Computed values

MgScNO (space group P4/mmm), under an applied pressure of 10 GPa
functional: HSE06 hybrid DFT
calculated smallest valence-to-conduction band gap at the same k-point: 1.899 eV

Al₄P₂AsSb (space group Pmm2), under an applied pressure of 0.5 GPa
functional: HSE06 hybrid DFT
calculated smallest valence-to-conduction band gap at the same k-point: 1.318 eV

MgZnSSe (space group P6₃mc)
functional: M05-2X
calculated smallest valence-to-conduction band gap at the same k-point: 5.465 eV

TeAsI (space group P6₃mc)
functional: HSE06+D3
calculated smallest valence-to-conduction band gap at the same k-point: 1.609 eV

Rb2SiH6 (space group Fm-3m)
functional: HSE06 hybrid DFT
calculated smallest valence-to-conduction band gap at the same k-point: 3.555 eV

cesium potassium indium bromide (Cs₂KInBr₄) (space group P2/m), under an applied pressure of 6 GPa
functional: HISS
calculated smallest valence-to-conduction band gap at the same k-point: 3.406 eV

Ga₂SeTe₂ (space group Cc), biaxially strained by -1.5% in the (010) plane, cell otherwise fixed
functional: HSE06 hybrid DFT
calculated smallest valence-to-conduction band gap at the same k-point: 1.898 eV
experimental value: unstrained Ga2SeTe2 (defect zincblende with ordered vacancy planes, F-43m): band gap = 1.22 eV (optical transmission and reflectance)

CdZn₃S₂Se₂ (space group Amm2), fixed MgZn₃S₂Se₂ cell
functional: DD-PBE0
calculated smallest valence-to-conduction band gap at the same k-point: 2.423 eV